First-principles data

1. lawrencite (iron(II) chloride): PBE+D3 (remark: D3 may have made this false; in its own antiferromagnetic order) magnetization M 0.00 μ_B/atom; vs experimental value: saturation moment per atom 1.467 μB (single crystal, in a saturating field, 4.2 K, saturation magnetisation above the metamagnetic transition)
2. NaCeP2Se6 [P21/c]: r2SCAN+D4 magnetization M 0.10 μ_B/atom
3. ScCo2 [Fd-3m]: HSE06 (remark: in its own antiferromagnetic order) magnetization M 0.00 μ_B/atom
4. C14 YOs2 [P63/mmc]: vdW-DF2 magnetization M 0.00 μ_B/atom
5. C15 HfZn2 [Fd-3m]: r2SCAN+D3 magnetization M 0.34 μ_B/atom
6. molybdenum tribromide [Pmmn]: revTPSS (remark: it relaxed far from the starting structure; in its own antiferromagnetic order) magnetization M 0.00 μ_B/atom
7. layered LiVO2 [R-3m]: B3LYP (remark: in its own antiferromagnetic order) magnetization M 0.00 μ_B/atom
8. orthorhombic iron disilicide: BLYP magnetization M 0.00 μ_B/atom
9. filled skutterudite LaFe4Sb12: RPBE magnetization M 0.06 μ_B/atom
10. nickel thiophosphate [C2/m]: HSE06 (remark: in its own antiferromagnetic order) magnetization M 0.00 μ_B/atom
11. CuSiO3·H2O dioptase: LAK magnetization M 0.04 μ_B/atom
12. MnP-type iridium monosilicide: revPBE magnetization M 0.00 μ_B/atom
13. GdCd4O(BO3)3 [Cm]: vdW-DF2 magnetization M 0.39 μ_B/atom
14. siderite (ferrous carbonate): vdW-DF3-opt2 (remark: in its own antiferromagnetic order) magnetization M 0.00 μ_B/atom
15. uranium tetraboride [P4/mbm]: rVV10 (remark: in its own antiferromagnetic order) magnetization M 0.00 μ_B/atom
16. tetragonal gadolinium dicarbide: RPBE (remark: in its own antiferromagnetic order) magnetization M 0.00 μ_B/atom
17. α-VIr [Cmmm]: revPBE+D3 magnetization M 0.00 μ_B/atom
18. Cs [Im-3m]: r2SCANh magnetization M 0.00 μ_B/atom
19. L21 Ru2VSi: LAK (remark: in its own antiferromagnetic order) magnetization M 0.00 μ_B/atom
20. CuAs2O4 [P42/mbc]: PBE+D3 (remark: in its own antiferromagnetic order) magnetization M 0.00 μ_B/atom; vs experimental value: net moment 0.15 μB/atom (at 1.85 K, by SQUID magnetometry, on randomly oriented crystals)
21. Y2Fe14B [P42/mnm]: r2SCAN+D3 magnetization M 1.94 μ_B/atom; vs experimental value: saturation moment per atom 1.74 μB (magnetisation measurement)
22. CrF2 [P21/c]: r2SCAN+rVV10 magnetization M 1.33 μ_B/atom
23. CdCl2-type cobalt dichloride [R-3m]: vdW-DF2 (remark: in its own antiferromagnetic order) magnetization M 0.00 μ_B/atom
24. AuCu3-type YPd3: B3LYP magnetization M 0.00 μ_B/atom